First-principles data

- YIrH6 (R-3m): rVV10 (remark: doubtful) me* 0.69 mₑ
- Pt3Cu2 (R-3m), external pressure of 8 GPa: HSE06 hybrid DFT wavenumber of the lowest-lying optical phonon at the Brillouin zone centre (negative if imaginary) 46.91 cm⁻¹
- wakefieldite (YVO4), +3% [001]/[100] shear strain: HISS+SOC computed Eg (direct) 5.385 eV, elastic strain energy 1.963 meV/atom, shearing stress (τ) 1.600 GPa; vs lab value: unstrained YVO4 (zircon, I41/amd): band gap 3.8 eV (single crystal, optical absorption and reflectance)
- Ti2NbRhAl4 (Pmmm): DFT (PBEsol) electronic DOS in a window of about ±0.2 eV centered on the Fermi energy 0.684 states/eV per atom, Hill-averaged shear modulus GH 63.67 GPa, Young's modulus (Voigt–Reuss–Hill average) 166.8 GPa, ν_VRH 0.310, isotropic aggregate VP 6.521 km s⁻¹, speed of sound (shear waves, polycrystal) 3.424 km s⁻¹
- Y2SnN2 (I4/mmm): DFT (PBEsol) volume 16.8 Å3/atom
- Al2CO (P-4m2): r2SCAN meta-GGA mh* (harmonic average over directions) 0.698 mₑ
- Ba2Nb2O7 (C2/m): PET-OMAD-S (machine-learned potential) volume 20.1 Å3/atom
- SnPtO4 (Cmmm): DFT (PBEsol) (remark: without LO-TO splitting) top zone-centre optical mode 769 cm⁻¹
- LuGa3Al2 (P-3m1): r2SCAN meta-GGA volume 17.8 Å3/atom
- Nb2TiSnS8 (P-1): r2SCAN+D3(BJ) volume 20.7 Å3/atom
- Fe6AlGaGe4 (Immm): r2SCAN meta-GGA E_form -0.06 eV atom⁻¹
- PdZnF6 (R-3): DFT-LDA volume 11.3 Å3/atom; vs lab value: volume 12.10 Å³/atom (diffraction)
- Li2CrOCl5 (Cm): vdW-DF-cx computed energy band gap 1.24 eV
- MoP2 (Cmc21), -2% biaxial strain in the (100) plane: r2SCAN meta-GGA unit-cell parameter a 3.206 Å, lattice constant b 10.97 Å, c-axis lattice parameter 4.900 Å, calculated density 6.084 g/cm³, average distance from each atom to its closest neighbor 2.243 Å, min. Mo–1NN distance 2.459 Å; vs lab value: MoP2 (Cmc21): a = 3.13, b = 11.12 Å (single crystal, single-crystal X-ray diffraction, on the paper's own axes)
- NaCrTiS4 (Cm), external pressure of 10 GPa: HSE06 hybrid DFT magnetic moment per atom 0.43 μB/atom
- TaNbRh2Pt2Zn2 (C222): AM05 E_form -0.58 eV atom⁻¹
- LuSc3GaN5 (R3m): DFT (PBEsol) volume 11.2 Å3/atom
- Al5Sb3Se3 (Pmm2): DFT (PBEsol) mh* (harmonic average over directions) 0.264 mₑ, Hill-averaged shear modulus GH 18.53 GPa, Young's modulus (Voigt–Reuss–Hill average) 47.23 GPa, ν_VRH 0.274, isotropic aggregate VP 3.873 km s⁻¹
- TiRhAl2 (P-6m2): WC volume 15.2 Å3/atom
- KY2NbO6 (C2/m): r2SCAN+rVV10+SOC (remark: doubtful) mh* (harmonic average over directions) 1.812 mₑ
- In3GaP3Bi (Cm): HSE06 hybrid DFT E_form -0.20 eV atom⁻¹
- Y6C3Se2S (C2/m), (001) in-plane biaxial strain of +1%: r2SCAN meta-GGA elastic strain energy 2.811 meV/atom, avg. in-plane stress (+ = tension) 2.248 GPa
- Y2ZrScP2 (Immm), (001) plane strained biaxially by +1.6%, remaining dimensions unchanged: r2SCAN meta-GGA (remark: without LO-TO splitting) top zone-centre optical mode 252 cm⁻¹
- Ag3Sc2InSe6 (C2/m): r2SCAN meta-GGA computed energy band gap 1.30 eV
- PtNi3Al4 (Cmmm): DFT (PBEsol) E_form -0.74 eV atom⁻¹
- CsNa2SbSeS3 (Cm): r2SCAN meta-GGA (remark: without LO-TO splitting) top zone-centre optical mode 373 cm⁻¹
- Sr2GaO3H (I4mm): r2SCAN meta-GGA static dielectric constant 13.7
- MoN (P6_3/mmc), -0.75% strain applied along the [0001] axis: r2SCAN meta-GGA ab-plane electron-phonon resistivity at 300 K 14.00 uOhm cm, c-axis resistivity due to electron-phonon scattering at 300 K 58.77 uOhm cm, dimensionless electron–phonon coupling λel-ph 0.763, electron mean free path λ (300 K) 4.492 nm
- Mo2CuNi (Pmm2): HISS wavenumber of the lowest-lying optical phonon at the Brillouin zone centre (negative if imaginary) -73.00 cm⁻¹
- Cu3In2ScO6 (C2/m): DFT (PBEsol) (remark: doubtful) static dielectric constant 10.8
- Ta2ZrC3 (P4/nmm): r2SCAN meta-GGA electronic DOS in a window of about ±0.4 eV centered on the Fermi energy 0.268 states/eV per atom
- ScRuZn2 (I4/mmm): r2SCAN meta-GGA electronic DOS in a window of about ±0.2 eV centered on the Fermi energy 0.341 states/eV per atom, average electron speed at the Fermi level 6.420 10⁵ m/s, polarization-averaged intraband plasma energy 5.077 eV, in-plane Drude plasma frequency 5.409 eV, ωp ∥ c 4.337 eV, direction-averaged ρλ 12.81 10⁻¹⁶ Ω m²